{"compound": "LaSc4InN6", "space_group": "C2/m", "method": "MACE-MPA-0+D3(BJ) (machine-learned potential)", "bulk modulus [GPa]": 173}
{"compound": "ilmenite-type ZnTiO3", "space_group": "No. 148", "system": "under biaxial strain of +2.4% in the (11-20) plane", "method": "rigid-ion Morse (force field)", "volume [Å³ per atom]": 10.7}
{"compound": "InAg3O2", "space_group": "Cmce", "method": "DFT (PBEsol)", "volume [Å³ per atom]": 18.5}
{"compound": "Mg2LiGe (magnesium lithium germanide)", "space_group": "No. 216", "method": "DFT (PBE)", "remark": "doubtful", "density of states within about 0.2 eV of the Fermi level [states/eV per atom]": 0.399, "mean Fermi velocity [10⁵ m/s]": 7.853}
{"compound": "SnZrSe4 (tin zirconium selenide)", "space_group": "No. 82", "system": "under biaxial strain of +3% in the (001) plane", "method": "DFT (PBE)", "calculated band gap [eV]": 0.93}
{"compound": "In6P5As", "space_group": "No. 21", "system": "under biaxial strain of +3% in the (001) plane", "method": "GFN1-xTB (tight binding)", "volume [Å³ per atom]": 27.4}
{"compound": "K2SnCSiO7", "space_group": "No. 11", "method": "SevenNet-0 (machine-learned potential)", "lowest optical phonon at the zone centre (negative if imaginary) [cm⁻¹]": 43.65}
{"compound": "CdZn2Te3 (cadmium zinc telluride)", "space_group": "No. 156", "method": "GW (G₀W₀@PBE)", "calculated band gap [eV]": 1.67}
{"compound": "WAs2 (tungsten arsenide)", "space_group": "No. 139", "system": "lattice fixed to that of WSi2", "method": "DFT (PBEsol)", "density of states within about 0.2 eV of the Fermi level [states/eV per atom]": 0.529, "mean Fermi velocity [10⁵ m/s]": 7.439}
{"compound": "CsPbBr2I", "space_group": "No. 47", "system": "lattice fixed to that of CsPbCl2I", "method": "HSE06@PBE", "calculated smallest direct gap [eV]": 3.300}
{"compound": "LaLuO3 (lanthanum lutetium oxide)", "space_group": "No. 11", "method": "MACE-MPA-0 (machine-learned potential)", "remark": "without LO-TO splitting", "highest zone-center phonon [cm⁻¹]": 529}
{"compound": "InGa4AlAs6 (indium gallium aluminum arsenide)", "space_group": "No. 156", "system": "uniaxial [0001] strain of -1.5%, laterally clamped", "method": "DFT (PBEsol)", "remark": "doubtful: the gap is so narrow that the bands may be inverted", "electron effective mass [electron masses]": 0.14}
{"compound": "Al5InN6 (aluminum indium nitride)", "space_group": "No. 10", "method": "PBEsol0", "calculated smallest direct gap [eV]": 5.423}
{"compound": "Mn2Sb2O5", "space_group": "P-3m1", "method": "PBE+D2", "largest spin moment on one atom [μB]": 4.121}
{"compound": "TiNbGa2", "space_group": "Pmmm", "method": "DFT (PBEsol)", "density of states within about 0.2 eV of the Fermi level [states/eV per atom]": 0.516, "mean Fermi velocity [10⁵ m/s]": 4.629}
{"compound": "SrNi3Sn4O12 (strontium nickel tin oxide)", "space_group": "No. 204", "method": "PBE+U", "largest spin moment on one atom [μB]": 1.790}
{"compound": "Mo4Te7S", "space_group": "No. 8", "system": "under biaxial strain of +3% in the (001) plane", "method": "HSE06@PBE", "remark": "doubtful: the step to a band edge, which was taken from another method's bands, may not hold here", "calculated band gap [eV]": 1.08}
{"compound": "Cd3S2Se", "space_group": "Cm", "system": "-2.25% biaxial strain in the (100) plane, other dimensions held", "method": "DFT-LDA", "hole mass (harmonic mean over directions) [m_e]": 0.232, "energy relative to the unstrained cell [meV/atom]": 11.16, "mean in-plane stress, positive in tension [GPa]": -3.265}
{"compound": "In8P5As3", "space_group": "No. 6", "method": "DFT (PBE)", "remark": "doubtful: the gap is so narrow that the bands may be crossed or inverted", "calculated band gap [eV]": 0.07}
{"compound": "hexagonal Pd2Si", "method": "DFT (r2SCAN)", "remark": "doubtful: it includes the strain energy of another functional's geometry", "formation energy [eV per atom]": -0.68, "measured": "formation enthalpy = -240 kJ/mol (298 K)"}
{"compound": "AgPd intermetallic", "space_group": "No. 156", "system": "under biaxial strain of -2.4% in the (11-20) plane", "method": "EAM (force field)", "energy relative to the unstrained cell [meV/atom]": 9.668, "mean in-plane stress, positive in tension [GPa]": -3.899}
{"compound": "LaPt2Si (lanthanum platinum silicide)", "space_group": "No. 166", "method": "PW91", "calculated band gap [eV]": 0.00}
{"compound": "In", "space_group": "No. 166", "method": "DFT (PBEsol)", "remark": "doubtful", "density of states within about 0.4 eV of the Fermi level [states/eV per atom]": 0.468}
{"compound": "cubic SrZrO3", "space_group": "No. 221", "method": "WC", "remark": "doubtful", "hole mass (harmonic mean over directions) [m_e]": 1.211}
{"compound": "MgSe2O5", "space_group": "No. 15", "system": "under uniaxial strain of +2.4% in the [001] direction", "method": "DFT (PBEsol)", "longest distance from Mg to its first shell of neighbours [Å]": 2.119, "mean transverse strain [%]": -0.460}
{"compound": "In2NP", "space_group": "No. 156", "system": "under biaxial strain of +1.6% in the (10-10) plane", "method": "DFT (r2SCAN)", "density of states within about 0.2 eV of the Fermi level [states/eV per atom]": 0.101, "energy relative to the unstrained cell [meV/atom]": 4.771, "mean in-plane stress, positive in tension [GPa]": 2.426}
{"compound": "CaZrO2I2", "space_group": "No. 99", "method": "PBE+D3(BJ)", "electron effective mass [electron masses]": 0.79}
{"compound": "beta-Si3N4", "system": "P63 before optimization", "method": "HSE06@PBE", "calculated smallest direct gap [eV]": 5.952, "measured": "Si3N4 (cubic spinel, Fd-3m): band gap = 4.8 eV (powder, soft X-ray absorption and emission spectroscopy)"}
{"compound": "Sn3GeO8", "space_group": "P2", "method": "DFT (PBEsol)", "electron effective mass [electron masses]": 0.18}
{"compound": "TiMoN2 (titanium molybdenum nitride)", "space_group": "No. 187", "method": "WC", "remark": "without LO-TO splitting", "highest zone-center phonon [cm⁻¹]": 656}
{"compound": "Bi2TiFeO6 (bismuth titanium iron oxide)", "space_group": "No. 38", "method": "revTPSS", "magnetic moment [μB per atom]": 0.40}
{"compound": "MnAs (manganese arsenide)", "space_group": "No. 194", "method": "DFT (PBE)", "magnetic moment [μB per atom]": 1.32, "measured": "saturation moment per atom = 1.7 μB (NiAs type, 0 K)"}